Calculated properties

When Pd2CoTi3 (space group P4/mmm) is calculated with HSE06 hybrid DFT (remark: doubtful: it includes the strain energy of another functional's geometry), the E_form is -0.53 eV per atom. As measured, CdAl2O4 (Fd-3m) has a formation enthalpy of -1917 kJ/mol (298 K, Kubaschewski's thermochemical tables). We ran DFT (PBEsol) on spinel cadmium aluminate (space group Fd-3m) and found that its E_form is -2.54 eV per atom. When Ni6VNb (space group P-6m2) is calculated with DFT-LDA (remark: doubtful: it includes the strain energy of another functional's geometry), the E_form is -0.27 eV per atom. We ran SCAN+rVV10 on SnMgSr (space group Pnma) (remark: doubtful: it includes the strain energy of another functional's geometry) and found that its E_form is -0.66 eV per atom. We ran SOGGA on Ba6Zn6Ge3Sn2Si (space group P-62m) (remark: doubtful: it includes the strain energy of another functional's geometry) and found that its E_form is -0.47 eV per atom. When Zr2TaSi2 (space group P4/mbm) is calculated with BEEF-vdW, the E_form is -0.83 eV per atom. When AlHf6N (space group R-3) is calculated with PET-OMAD-S (machine-learned potential), the E_form is -0.56 eV per atom. When CoTaGe (space group Pnma) is calculated with DFT-LDA (remark: doubtful: it includes the strain energy of another functional's geometry), the E_form is -0.51 eV per atom. When Ga4InP5 (space group R3m) is calculated with PET-OMat-S (machine-learned potential), the E_form is -0.36 eV per atom. When Rh6HfSiP3 (space group P-6) is calculated with HSE06 hybrid DFT, the E_form is -1.09 eV per atom. When Au3SrBa2O6 (space group C2/m) is calculated with MACE-MPA-0 (machine-learned potential), the E_form is -1.53 eV per atom. We ran r2SCAN meta-GGA on GaNbO4 (gallium niobate) (space group C2/m) and found that its E_form is -2.61 eV per atom. When Co3V (space group Pm-3m) is calculated with DFT (PBEsol), the E_form is -0.22 eV per atom. We ran AM05 on ScInGaAl2N5 (space group C2221) (remark: doubtful: it includes the strain energy of another functional's geometry) and found that its E_form is -1.05 eV per atom. When Co4LaCaAs4 (space group P4/mmm) is calculated with DFT (PBEsol), the E_form is -0.72 eV per atom. When SnLi6Si2F18 (space group P3) is calculated with HSE06 hybrid DFT, the E_form is -3.13 eV per atom. We ran DFT (PBEsol) on BiYLa (space group P4/nmm) and found that its E_form is -0.74 eV per atom. We ran OFR2 on MoCr3B4 (space group Cm) (remark: doubtful: it includes the strain energy of another functional's geometry) and found that its E_form is -0.45 eV per atom. We ran DFT-LDA on InAl2P2Sb (space group P3m1) (remark: doubtful: it includes the strain energy of another functional's geometry) and found that its E_form is -0.26 eV per atom. When BaSrGeO4 (space group P21/m) is calculated with vdW-DF-cx (remark: doubtful: it includes the strain energy of another functional's geometry), the E_form is -2.74 eV per atom. We ran r²SCAN+rVV10 on Pd4CoFe5 (space group Pmmm) (remark: doubtful: it includes the strain energy of another functional's geometry) and found that its E_form is -0.08 eV per atom. When Ag2H2F5 (space group Immm) is calculated with DFT (PBEsol), the E_form is -1.28 eV per atom. We ran rev-vdW-DF2 on Zr2HfS2Te4 (space group Cm) and found that its E_form is -1.14 eV per atom. When AgRb5As2 (space group R-3m) is calculated with MS1 (remark: doubtful: it includes the strain energy of another functional's geometry), the E_form is -0.35 eV per atom.